BaMgAg2Au3 in C2, #5 by N12 => average volume per atom 21.1 Å³/atom
In2Ga4AsPSb4 in Cm, #8 by DFT-r2SCAN => average volume per atom 28.5 Å³/atom
Ni2S in Cmcm, #63 by rVV10 => average volume per atom 14.8 Å³/atom
InGa3B4Se8 in P3m1 by MACE-MPA-0+D3(BJ) (machine-learned potential) => average volume per atom 21.1 Å³/atom
Ba2Nb5O9 in P4/mmm, #123, (100) in-plane biaxial strain of +1.5% by DFT-r2SCAN => average volume per atom 13.7 Å³/atom [experiment: unstrained Ba2Nb5O9 (P4/mmm): volume = 13.29 Å³/atom (diffraction)]
YTa7O19 in P-6c2, +0.5% biaxial strain in the (0001) plane by DFT-r2SCAN => average volume per atom 12.4 Å³/atom
Ta3Si5Ge in C2, #5 by DFT (LDA) => average volume per atom 14.3 Å³/atom
K3SeF in Pm-3m, #221 by SCAN => average volume per atom 26.0 Å³/atom